First-principles data

A (11-20) slab of trigonal InGaSb2 (P3m1, no. 156) (film 6.7 angstroms in thickness) was studied in HSE06, where its ionization potential equals 5.27 eV.
Within revPBE, a (0 1 0) slab of monoclinic Ti2SiTe6 (C2/m, no. 12) (film 3.6 angstroms in thickness) is found to have an ionization potential of 4.91 eV.
A nanosheet of monoclinic ZrPtS2Se2 (Pm, no. 6) (N = 2 layers) was studied in LDA (remark: doubtful), where its ionization potential equals 6.08 eV.
Within PBEsol, a nanosheet of Bi4Sb2Se6Te3 is found to have an ionization potential of 5.74 eV.
Within HSEsol, the (11-20) surface of CdS (P63/mmc) (15.3 Å film) is found to have an ionization potential of 6.66 eV. When CdS (P63mc) is measured, the ionisation energy is 7.21 eV.
A (1 0 0) slab of orthorhombic Sc2GaN3 (Cmc2_1, no. 36) (film 16.1 angstroms in thickness) was studied in PBE, where its ionization potential equals 2.94 eV.
The (11-20) surface of CdHg2S3 (P3m1) (6.3 Å film) was studied in PBE, where its ionization potential equals 5.70 eV.
A (0 1 0) slab of orthorhombic SrSnS3 (Pnma, no. 62) (film 5.8 angstroms in thickness) was studied in PBE, where its ionization potential equals 6.13 eV.
A nanosheet of monoclinic TiS3 (P2_1/m, no. 11) (N = 2 layers) was studied in rVV10, where its ionization potential equals 5.54 eV.
A (0 0 1) slab of TiO2(B) (C2/m, no. 12) (film 18.8 angstroms in thickness) was studied in PBEsol, where its ionization potential equals 6.96 eV. In experiments on TiO2 (P42/mnm), the ionisation energy is 7.36 eV (single crystal, (001) face, photoelectron spectroscopy).
Within HSE06+D3(BJ), a (1 1 0) slab of chalcopyrite CdGeAs2 (film 8.4 angstroms in thickness) is found to have an ionization potential of 5.38 eV.
Within PBE, a (0 1 0) slab of monoclinic LaCu2InO4 (C2/m, no. 12) (film 9.1 angstroms in thickness) is found to have an ionization potential of 3.98 eV.